{"compound": "SnO", "system": "sheet, +1.6% uniaxial strain in its plane, at right angles to a shortest lattice vector", "method": "RPBE", "electron affinity [eV]": 2.29}
{"compound": "SrFeO2", "space_group": "P4/mmm", "system": "opposite spins on successive (001) layers", "method": "WC", "volume [Å³ per atom]": 13.1, "experiment": "SrFeO2 (P4/mmm): volume 13.84 Å³/atom (diffraction)"}
{"compound": "sodium yttrium fluoride", "space_group": "R-3m", "method": "HSE06@PBE", "theoretical band gap [eV]": 9.29}
{"compound": "rutile titania", "system": "+1.5% uniaxial strain parallel to [110]", "method": "MACE-MPA-0 (machine-learned potential)", "energy relative to the unstrained cell [meV/atom]": 2.663, "uniaxial stress, positive in tension [GPa]": 5.237}
{"compound": "L10 GaMn", "space_group": "P4/mmm", "method": "DFT (PBEsol)", "remark": "not the ground state", "theoretical band gap [eV]": 0.00}
{"compound": "Ta2Mo2O11", "space_group": "R-3m", "system": "pressurized to 4 GPa", "method": "PBE+D3(BJ)", "lattice constant a [Å]": 5.678, "lattice constant c [Å]": 22.81, "density [g/cm³]": 5.707, "mean distance to the nearest neighbour [Å]": 1.805, "shortest distance from O to its first shell of neighbours [Å]": 1.705, "longest distance from O to its first shell of neighbours [Å]": 1.906, "experiment": "Ta2Mo2O11 (R-3m) at ambient pressure: a = 5.627, c = 25.142 Å (single crystal, X-ray diffraction)"}
{"compound": "ordered CdS0.75Se0.25", "space_group": "C2/m", "method": "DFT (PBE)", "density of states within about 0.2 eV of the Fermi level [states/eV per atom]": 0.061}
{"compound": "ordered AlP0.75Sb0.25", "space_group": "Cm", "system": "shear strain of +3.6% between the [010] and [001] directions", "method": "r2SCAN meta-GGA", "theoretical smallest direct gap [eV]": 1.015}
{"compound": "InTaSe4", "space_group": "P-6m2", "method": "r2SCAN+D3(BJ)", "density of states within about 0.2 eV of the Fermi level [states/eV per atom]": 0.747}
{"compound": "AuAg", "space_group": "Pm", "method": "DFT (PBEsol)", "density of states within about 0.2 eV of the Fermi level [states/eV per atom]": 0.258}
{"compound": "CsCl-type ScAg", "method": "PET-MAD-S 1.6 (machine-learned potential)", "longitudinal speed of sound in a polycrystal [km/s]": 4.454, "transverse speed of sound in a polycrystal [km/s]": 2.380, "elastic Debye temperature [K]": 291.4}
{"compound": "ordered Ga0.5Al0.5Se0.5S0.5", "space_group": "P3m1", "method": "PBE+D3(BJ)", "elastic constant C13 [GPa]": 10.08, "elastic constant C33 [GPa]": 38.84, "elastic constant C44 [GPa]": 9.47, "Poisson's ratio (Hill average)": 0.247}